First-principles data

As measured, Ag (P63/mmc) has a = 2.93, c = 4.79 Å (diffraction). As measured, Ag (cubic, Fm-3m) has a density of 10.49 g/cm³. With DFT-PBEsol, we obtain for hcp silver (P6₃/mmc, No. 194) a cell parameter a of 2.866 angstrom, a c lattice constant of 4.698 angstrom, a density ρ of 10.72 g cm⁻³ and a mean nearest-neighbor separation of 2.866 angstrom. With DFT-PBE, we obtain for Tl₂ZnTiS₄ (C2/m, No. 12) a computed smallest direct gap of 0.485 eV. Calculations on CeGa₂Al₂ (I4/mmm, No. 139) with DFT-PBE yield a magnetic moment of 0.14 μB per atom. With DFT-PBE, we obtain for HfTa₃Si₄ (Pmm2, No. 25) (at 5 GPa) a cell parameter a of 3.268 angstrom, a lattice parameter b of 8.060 angstrom, a c lattice constant of 4.879 angstrom, a density ρ of 10.77 g cm⁻³, a mean nearest-neighbor separation of 2.661 angstrom and a shortest Hf–X distance (X in the first shell) of 2.711 angstrom. When unstrained Pd (Fm-3m) is measured, the volume is 14.71 Å³/atom (diffraction). Calculations on Pd (Fm-3m) (+1% uniaxial strain along [111]) with DFT-PBEsol yield an average volume per atom of 14.6 Å3/atom. Calculations on Fe3Cu5 (P4mm) with DFT-PBE yield a magnetic moment of 0.99 μB per atom. With WC, we obtain for ordered PdIn₀.₅Al₁.₅ (Fmm2, No. 42) a DOS near E_F (about ±0.2 eV) of 0.406 states/eV per atom. Calculations on Fe₃Pt₄Ni₅ (Pmmm, No. 47) with DFT-r2SCAN yield a DOS near E_F (about ±0.4 eV) of 0.624 states/eV per atom, a spin polarization near the Fermi level of -52.36 % and a largest atomic spin magnetic moment of 3.354 μ_B.